At the SevenNet-l3i5 (machine-learned potential) level, In3PAs2 [I-4m2] (remark: without LO-TO splitting) shows a highest phonon wavenumber at q = 0 (without LO–TO splitting) of 310 cm^-1.
According to MACE-MPA-0+D3(BJ) (machine-learned potential), B2NAs [P-4m2] (+1% biaxial strain parallel to (110), zero out-of-plane strain) (remark: doubtful: it relaxed to a cell whose proportions differ from the given one's by over 8%) has a strain energy Es of 2.959 meV per atom and a mean biaxial stress (tension positive) of 4.924 GPa.
At the PBEsol level, orthorhombic perovskite magnesium metagermanate (uniaxial strain ∥ [001]: +1.5%) shows a V/N of 9.3 Å3/atom. As measured, unstrained MgGeO3 (C2/c) has a volume of 10.88 Å³/atom (293 K, diffraction).
According to PBE, GaInN2 [P3m1] (+1.5% equibiaxial strain in (10-10)) has a wavenumber of the lowest-lying optical phonon at the Brillouin zone centre (negative if imaginary) of 104.3 cm^-1.
According to PBEsol, Si4GeSn3 [Cmm2] has a V/N of 25.3 Å3/atom.
At the PBEsol level, baddeleyite (zirconium oxide) (uniaxial strain ∥ [010]: -0.75%) shows a distance from Zr to its farthest first-shell neighbor of 2.250 angstrom and a mean strain normal to the load axis of 0.364 %.
At the PBE level, AlGaIn2O6 [Cm] (+3% equibiaxial strain in (001)) shows a strain energy Es of 11.93 meV per atom and a mean biaxial stress (tension positive) of 5.420 GPa.
According to LDA, Al4In2N5Sb [P3m1] (+1% equibiaxial strain in (0001)) has a V/N of 14.2 Å3/atom.
According to PBE, a 2D form of Bi2TiZrBr2 has a work function Φ of 4.39 eV.
According to LDA, Li2ScTa [Pmm2] (-0.75% uniaxial strain along [100]) has a length of lattice vector a of 2.697 angstrom, a b-axis lattice constant of 5.228 angstrom, a c lattice constant of 5.030 angstrom, a density of 5.614 g/cm3, an average nearest-neighbor distance ⟨dNN⟩ of 2.697 angstrom and a smallest first-neighbour distance of tantalum of 2.697 angstrom.
According to PBE, BiSb (bismuth antimonide) [R3m] (+3% equibiaxial strain in (11-20)) (remark: doubtful) has a strain energy Es of 10.76 meV per atom.
At the r2SCAN+D3(BJ)-ATM level, CaO (calcia) (+1% equibiaxial strain in (001)) shows a strain energy Es of 2.219 meV per atom and a mean biaxial stress (tension positive) of 2.534 GPa.
At the PBEsol level, CuMn2BiSe4 [Cm] (+2% uniaxial strain along [010]) shows a harmonic mean of the directional hole effective masses of 1.234 m0, a max. atomic spin moment ms of 3.887 μ_B, a strain energy Es of 1.220 meV per atom and a uniaxial normal stress (compression negative) of 0.831 GPa.
At the PBEsol level, Al2ScGaO6 [I-42m] shows a wavenumber of the lowest-lying optical phonon at the Brillouin zone centre (negative if imaginary) of -316.3 cm^-1.
According to PBE, B3 silver(I) bromide (+1.5% biaxial strain parallel to (001), zero out-of-plane strain) (remark: doubtful) has a static dielectric constant of 8.1. In experiments on unstrained AgBr (NaCl type, Fm-3m), the static permittivity is 11.8.
At the HSE06 level, WCrN2 [R-3m] (remark: not the ground state) shows a total magnetic moment per atom of 0.74 Bohr magnetons per atom.
According to PBE+D3(BJ), ZrTe2 (zirconium ditelluride) [P-3m1] has a V/N of 28.4 Å3/atom.
According to HSE06@PBE, Ga2Al6P7N [Cm] (strained +3% in shear between [001] and [010]) has a computed energy band gap of 1.32 eV.
At the MACE-MPA-0 (machine-learned potential) level, NiCoOsSi6 [Imm2] (remark: without LO-TO splitting) shows a highest phonon wavenumber at q = 0 (without LO–TO splitting) of 378 cm^-1.
At the rev-vdW-DF2 level, Cr4OS3I4 [Pmm2] shows a total magnetic moment per atom of 1.00 Bohr magnetons per atom.
At the PBE level, Ga3N2As [Imm2] (strained +4.5% in shear between [100] and [010]) shows an average DOS within approximately ±0.2 eV of the Fermi level of 0.047 states/eV per atom, a strain energy Es of 4.153 meV per atom and a tangential stress of 1.971 GPa.
According to r2SCAN+D3(BJ)-ATM, SnHfNb2S8 [P3m1] has a ΔEf of -1.21 eV atom⁻¹.
According to PBE, SnGeSi4 [P3m1] (uniaxial strain ∥ [1-100]: +0.75%) has a wavenumber of the lowest-lying optical phonon at the Brillouin zone centre (negative if imaginary) of 59.21 cm^-1.
At the PBEsol level, BaMnPb2 [I4/mmm] shows a V/N of 31.1 Å3/atom.
According to r²SCAN, a 2D form of PtSn2ZrSe8 (biaxial in-plane strain ε = +2.25%) has an ionization energy of 6.21 eV.
According to SevenNet-l3i5 (machine-learned potential), Cu3KO2 [R-3m] has a wavenumber of the lowest-lying optical phonon at the Brillouin zone centre (negative if imaginary) of 21.27 cm^-1.
According to MEAM (force field), Pt2Mo-type Ni2V (uniaxial strain ∥ [100]: +4.5%, transverse dimensions constant) (remark: doubtful: it relaxed to a cell whose proportions differ from the given one's by over 8%) has a strain energy Es of 20.42 meV per atom and a uniaxial normal stress (compression negative) of 11.34 GPa.
At the PBE+D3(BJ) level, willemite-II Si3N4 [I-43d] (remark: doubtful: it includes the strain energy of another functional's geometry) shows a ΔEf of -1.13 eV atom⁻¹. When Si3N4 (P63) is measured, the formation enthalpy is -1.226 eV/atom (powder, 298.15 K, fluorine combustion calorimetry).
At the B3LYP level, CdI2-type hafnium diselenide (under 3 GPa) shows a computed energy band gap of 1.32 eV. As measured, HfSe2 (P-3m1) at ambient pressure has a band gap of 1.13 eV.
According to PBE+D3(BJ), HgCaMg2O4 [R3m] has a density of 6.270 g/cm3, an average nearest-neighbor distance ⟨dNN⟩ of 2.228 angstrom, a length of lattice vector a of 3.191 angstrom, a c lattice constant of 31.82 angstrom and an average distance from the Ca site to its 6 nearest neighbors of 2.308 angstrom.
At the r²SCAN level, PbCs2O3 [Cmcm] shows a computed energy band gap of 2.06 eV.
According to TPSS, LiNbO3 (LN) [P4mm] has a computed energy band gap of 2.09 eV. In the lab, LiNbO3 (trigonal, R3c) shows a band gap of 4.0 eV.